DFT results

Q: What does HSE06 give for mullite-type YMn2O5?
A: The computed direct band gap is 3.07 eV and the computed electronic band gap Eg with SOC included is 3.02 eV.
In experiments on YMn2O5 (Pbam), the optical gap is 1.21 eV.

Q: What does HSE06 give for spinel MnSc2Se4?
A: The computed direct band gap is 1.89 eV.

Q: What does HSEsol give for Ga2SnTe (gallium tin telluride) [I-42d]?
A: The computed direct band gap is 0.71 eV, the computed electronic band gap Eg with SOC included is 0.50 eV, the crystallographic density Dx is 5.50 g/cm3 and the formation energy with respect to competing phases is 35 meV/atom.

Q: What does HSE06+D3 give for CdAlSbTe [R3m]?
A: The computed direct band gap is 2.01 eV, the crystallographic density Dx is 5.30 g/cm3 and the formation energy with respect to competing phases is 17 meV/atom.

Task: estimate the HSE06 result for LaSiO3F [P-62c].
Answer: computed direct band gap 7.44 eV

Q: What does HSE06 give for spinel sodium tungstate?
A: The computed direct band gap is 6.71 eV, the computed electronic band gap Eg with SOC included is 6.70 eV, the crystallographic density Dx is 5.10 g/cm3 and the formation energy with respect to competing phases is -80 meV/atom.

Task: estimate the r2SCAN+U result for CaMnSi2O6 [C2/c].
Answer: computed direct band gap 3.91 eV

Q: What does r2SCANh give for ordered Mg0.5Hg0.5Te [R3m]?
A: The computed direct band gap is 1.07 eV, the computed electronic band gap Eg with SOC included is 0.80 eV, the crystallographic density Dx is 5.80 g/cm3 and the formation energy with respect to competing phases is 10 meV/atom.

Task: estimate the HSE06 result for TlCaZrF7 (thallium calcium zirconium fluoride) [Cmcm].
Answer: computed direct band gap 6.78 eV

Q: What does r2SCAN give for InSbSe [Pm]?
A: The computed direct band gap is 1.40 eV.

Task: estimate the HSE06 result for Ti(SO4)2 (titanium(IV) sulfate) [Pnma].
Answer: computed direct band gap 3.85 eV

Task: estimate the r2SCANh result for KNa2GaO3 (potassium sodium gallium oxide) [Pnma].
Answer: computed direct band gap 4.18 eV, computed electronic band gap Eg with SOC included 4.18 eV, crystallographic density Dx 3.36 g/cm3 and formation energy with respect to competing phases -10 meV/atom

Q: What does HSE06 give for Ca2CdAs2 (calcium cadmium arsenide) [Cmc21]?
A: The computed direct band gap is 1.57 eV and the computed electronic band gap Eg with SOC included is 1.51 eV.
In experiments on it, the band gap is 1.0 eV (UV/vis absorption).

Task: estimate the HSE06 result for ordered Cd0.75Zn0.25S [Pmn21].
Answer: computed direct band gap 2.44 eV

Task: estimate the HSE06 result for FeAs4 (iron arsenide) [C2/m].
Answer: computed direct band gap 0.84 eV

Q: What does r2SCAN give for ordered Hg0.2Cd0.8Te [R3m]?
A: The computed direct band gap is 0.60 eV.
Experiment gives Hg0.2Cd0.8Te (alloy, F-43m) a band gap of 1.05 eV (300 K, optical transmission).

Q: What does HSE06 give for Ag2CdSnTe3S [P1]?
A: The computed direct band gap is 0.90 eV.

Task: estimate the r2SCAN result for Tb7MnI12 [R-3] (remark: 4f levels left out).
Answer: computed direct band gap 0.44 eV

Task: estimate the HSE06 result for Dy3GaO6 (dysprosium gallium oxide) [Cmc21] (remark: 4f levels left out).
Answer: computed direct band gap 5.47 eV

Task: estimate the HSE06 result for Gd2(CN2)NBr [Cmmm].
Answer: computed direct band gap 2.76 eV

Task: estimate the HSE06 result for ZnBeTe2 (zinc beryllium telluride) [I-42d].
Answer: computed direct band gap 2.83 eV

Q: What does HSE06 give for chalcopyrite silver indium selenide?
A: The computed direct band gap is 0.96 eV, the crystallographic density Dx is 5.59 g/cm3 and the formation energy with respect to competing phases is -52 meV/atom.
As measured, it has a band gap of 1.23 eV (chalcopyrite, 200 K, optical absorption) and a density of 5.82 g/cm³ (chalcopyrite, 298 K).

Q: What does HSE06 give for BaCa2MgSi2O8 [P-3]?
A: The computed direct band gap is 7.06 eV and the computed electronic band gap Eg with SOC included is 6.93 eV.

Q: What does HSE06 give for CsTlO2 (cesium thallium oxide) [P63/mmc]?
A: The computed direct band gap is 2.24 eV.